compound	space group	theory	result	experiment
Rh₂CrGa	P4/mmm, #123	DFT (r2SCAN)	avg. Bader vol. (Rh) 16.8 Å³; avg. Bader vol. (Cr) 9.9 Å³; avg. Bader vol. (Ga) 11.3 Å³	-
Zr₄Ta₂In₃N₃	C2/c, #15	DFT (r2SCAN)	E_form -1.00 eV per atom	-
Rh₂Al₈Si	C2/m, #12	DFT (r2SCAN)	rhodium 4d density of states at the Fermi energy per eV per rhodium atom 0.18; aluminum 3p density of states at the Fermi energy per eV per aluminum atom 0.16; silicon 3p density of states at the Fermi energy per eV per silicon atom 0.20	-
CsKAgSb	P2₁/m, #11	r2SCAN+rVV10	shear modulus G 9.0 GPa; modulus of elasticity 23.3 GPa; Poisson ratio 0.30; ρ 4.53 g/cm3; incompressibility K 19.6 GPa; Ranganathan–Ostoja-Starzewski anisotropy index 2.0	-
Au6In	R-3	DFT (r2SCAN)	bare Drude plasma energy 8.24 eV; plasmonic quality factor −ε1/ε2 at 633 nm 2.3; solar absorptance of an opaque sample 20 %; visible light transmittance of a 10 nm film 46 %; width of the photon-energy range with hyperbolic dispersion 0.00 eV; ⟨ε2^inter⟩ (800–2500 nm) 17	-
SrAlNbO₅	C2/c, #15	r2SCAN + spin-orbit coupling	spin-splitting energy ΔE (VB) 0.00 meV; valence-band spin-splitting coefficient α 0.00 eV Å; spin-splitting energy ΔE (CB) 0.00 meV; k-linear conduction-band spin-splitting coefficient 0.00 eV Å	-
PdRhO4	P21/c	DFT (r2SCAN)	E_form -0.69 eV per atom	-
NdMoReO₈	P2₁/c, #14	DFT (r2SCAN)	electron effective mass along a direction 18° from [101̄] 2.8 mₑ; electron effective mass along [010] 3.8 mₑ; electron effective mass along a direction 24° from [101] 8.2 mₑ	-
YTaC₂	R3̄m, #166	DFT (r2SCAN)	volume 13.2 Å^3/atom	-
SrMgZn	P21/c	DFT (r2SCAN)	CIELAB lightness L* 87; a* 0.00; b* (CIELAB color) 5; colour coordinate C* (CIELAB) 5	-
La6P3SeS2	C2/m	r2SCAN+rVV10	occupation n_5d per La atom 2.0; occupation n_4f per La atom 0.2; DOS-weighted average of E − EF over occupied La 4f states -2.46 eV; occupation n_3p per P atom 3.8; DOS-weighted average of E − EF over occupied P 3p states -2.59 eV; occupation n_4p per Se atom 4.5	-
Cu3TaTeSe2S	Cm	DFT (r2SCAN)	average Cu Bader charge 0.34 e; average Ta Bader charge 1.65 e; average Te Bader charge -0.41 e; average Se Bader charge -0.70 e; average S Bader charge -0.85 e	-
LiAm₂Br₆	C2/m, #12	r2SCAN+rVV10	m(Am) 6.18 Bohr magnetons	-
CsRb₄KSb₂	P6̄m2, #187	r2SCAN+rVV10	E_form -0.51 eV per atom	-
Sm₃Sb₅O₁₂	I4̄3m, #217	DFT (r2SCAN)	electron density-of-states effective mass 11 mₑ; effective conduction band density of states (300 K) 9e+20 cm^-3; gap to the next-higher conduction band 0.00 eV; hole effective mass 6.0 mₑ; valence band DOS mass 11 mₑ; hole effective density of states (Nv) at 300 K 9.3e+20 cm^-3	-
CsAu₃Te₂	P3̄m1, #164	r2SCAN+rVV10	E_hull 42 meV atom⁻¹; E_coh 3.25 eV per atom; ρ 8.15 g/cm3; formation enthalpy with spin-orbit coupling -0.350 eV per atom	-
Rb₂SnBr₄	Cmmm, #65	r2SCAN+rVV10	centroid of the occupied Br 4p PDOS (E_VBM = 0) -1.90 eV	-
Cu₁₀Te₄S₁₃	Cm, #8	DFT (r2SCAN)	volume 20.2 Å^3/atom	-
La3NiRu	Pmmn	DFT (r2SCAN)	ħω_p 2.69 eV; √⟨v_F²⟩ 2.90 ×10⁵ m/s; figure of merit ρ0λ 21.7 ×10⁻¹⁶ Ω m²; smallest intraband plasma frequency 2.10 eV; maximum plasma energy ħω_p 3.13 eV; ρ × λ (best axis) 15.9 ×10⁻¹⁶ Ω m²	-
PbMnO3	P2/c	r2SCAN+U+rVV10	density of states at the Fermi level with spin-orbit coupling 0.09 per eV per atom	-
BaSr₂Ga₂Ge₂	Immm, #71	DFT (r2SCAN)	principal component of the electric field gradient at the barium site 5.73 ×10²¹ V/m²; Ba quadrupolar asymmetry parameter ηQ 0.81; modulus of the barium nuclear quadrupole coupling e²Qq/h 32.7 MHz; highest Ba NQR frequency 18.1 MHz; principal component of the electric field gradient at the strontium site 0.12 ×10²¹ V/m²; Sr quadrupolar asymmetry parameter ηQ 0.06	-
Ni7SnP2	I4/mmm	DFT (r2SCAN)	product of resistivity and electron mean free path along the least favourable axis 25.9 ×10⁻¹⁶ Ω m²; spin polarisation of the current 17 %	-
UCr2Si2	I4/mmm	DFT (r2SCAN)	volume 17.0 Å^3/atom	volume = 16.09 Å³/atom (diffraction)
La₃Au₄In₄	Immm, #71	DFT (r2SCAN)	principal component of the electric field gradient at the indium site 6.60 ×10²¹ V/m²; In quadrupolar asymmetry parameter ηQ 0.57; modulus of the indium nuclear quadrupole coupling e²Qq/h 123 MHz; highest In NQR frequency 20.0 MHz	-